## CuGa3As2Se2 (space group P-4m2, No. 115)
r2SCAN results
net moment: 0.00 μB per atom

## AlB2 (space group P6/mmm, No. 191)
G0W0@r²SCAN results
lifetime of electrons at 2 eV by G0W0: 18.2 fs
inelastic mean free path of electrons at 2 eV by G0W0: 25.7 nm
inelastic mean free path of electrons at 5 eV by G0W0: 4.4 nm
lifetime of holes at 2 eV by G0W0: 25.7 fs
inelastic mean free path of holes at 2 eV by G0W0: 30.8 nm

## Zr5Se4 (space group I4/m)
G0W0@r²SCAN results
lifetime of electrons at 2 eV by G0W0: 5.8 fs
inelastic mean free path of electrons at 2 eV by G0W0: 1.9 nm
inelastic mean free path of electrons at 5 eV by G0W0: 0.4 nm
lifetime of holes at 2 eV by G0W0: 2.9 fs
inelastic mean free path of holes at 2 eV by G0W0: 0.9 nm

## GdCu4In (space group F-43m)
r²SCAN, with independent particles results
film's extinction coefficient k at 365 nm: 2.76
film's refractive index n at 365 nm: 1.82

## Fe3Rh (space group P4/mmm)
r²SCAN+DMFT at 600 K with a fixed double counting, paramagnetic, with an assumed rate for phonons results
resistivity at 600 K by DMFT: 74 μΩ cm
Seebeck coefficient at 600 K by DMFT: 0.6 μV/K

## kermesite (Sb2OS2)
Boltzmann equation in r²SCAN+rVV10 results
share of the lattice thermal conductivity that is tunnelling between modes at 300 K by the Boltzmann equation in r2SCAN: 11.00 %
ratio of the best direction's lattice thermal conductivity to the worst's at 300 K by the Boltzmann equation in r2SCAN: 4.80
lattice thermal conductivity in its worst direction at 300 K by the Boltzmann equation in r2SCAN: 0.90 W/(m K)
mean width of the phonons, as a share of their frequency, at 300 K by the Boltzmann equation in r2SCAN: 2.70 %
mean lattice thermal conductivity at 300 K by the Boltzmann equation in r2SCAN: 2.12 W/(m K)

## lead-tin yellow type I (Pb2SnO4) (space group P42/mbc, No. 135)
r2SCAN results
lattice thermal conductivity along a at 300 K by the Boltzmann equation in r2SCAN: 2.55 W/(m K)
lattice thermal conductivity along b at 300 K by the Boltzmann equation in r2SCAN: 2.55 W/(m K)
lattice thermal conductivity along c at 300 K by the Boltzmann equation in r2SCAN: 4.81 W/(m K)
free path beyond which half of the heat is carried at 300 K by the Boltzmann equation in r2SCAN: 54.4 nm
mean lattice thermal conductivity with one isotope of each element at 300 K by the Boltzmann equation in r2SCAN: 3.33 W/(m K)
share of the heat-carrying phonons' scattering that is by four-phonon collisions at 300 K by the Boltzmann equation in r2SCAN: 14.0 %

## Li5PdZn (space group R3m, No. 160)
r2SCAN results
root-mean-square Fermi velocity: 7.38 10⁵ m/s
plasma frequency along a: 5.48 eV
plasma frequency along b: 5.48 eV
plasma frequency along c: 6.09 eV

## Mg6Se5S (space group C2/m, No. 12)
Boltzmann equation in r²SCAN+rVV10 results
mean width of the phonons, as a share of their frequency, at 300 K by the Boltzmann equation in r2SCAN: 2.82 %

## orthorhombic LaScO3 (space group Pnma)
HSE06, on the structure from r²SCAN, of the electrons alone, at long wavelengths results
birefringence in HSE06: 0.037
refractive index in HSE06: 2.074
experimental value: LaScO3 (Pnma): refractive index = 2.11 (film, ellipsometry at 400 nm)

## Sb5S8 (space group F-43m)
r²SCAN+rVV10 results
bulk modulus: 36 GPa

## Dy2O2(CO3) (space group Cmcm, No. 63)
Boltzmann equation in the hybrid HSE06 results
share of the lattice thermal conductivity that is tunnelling between modes at 300 K by the Boltzmann equation in HSE06: 11.21 %
ratio of the best direction's lattice thermal conductivity to the worst's at 300 K by the Boltzmann equation in HSE06: 1.14
lattice thermal conductivity in its worst direction at 300 K by the Boltzmann equation in HSE06: 2.93 W/(m K)
mean width of the phonons, as a share of their frequency, at 300 K by the Boltzmann equation in HSE06: 5.09 %
mean lattice thermal conductivity at 300 K by the Boltzmann equation in HSE06: 3.18 W/(m K)
mean lattice thermal conductivity in HSE06 at 300 K in grains of 20 nm: 1.84 W/(m K)

## rhombohedral perovskite BiAlO3(01-12)
r2SCAN results
surface energy: 0.88 J/m²

## Zr2P3S (space group P4mm)
Meep, on r²SCAN+rVV10 results
wire-grid extinction ratio at 365 nm: 33.8 dB
wire-grid transmittance at 365 nm: 64 %

## FeCo6Al5(112) (space group Cmmm, No. 65)
r2SCAN results
surface energy: 2.62 J/m²

## Nb2CdC (space group P63/mmc, No. 194)
r2SCAN results
phonon-limited resistivity at 300 K along the best direction in r2SCAN, with any correction for spin-orbit coupling: 42.94 μΩ cm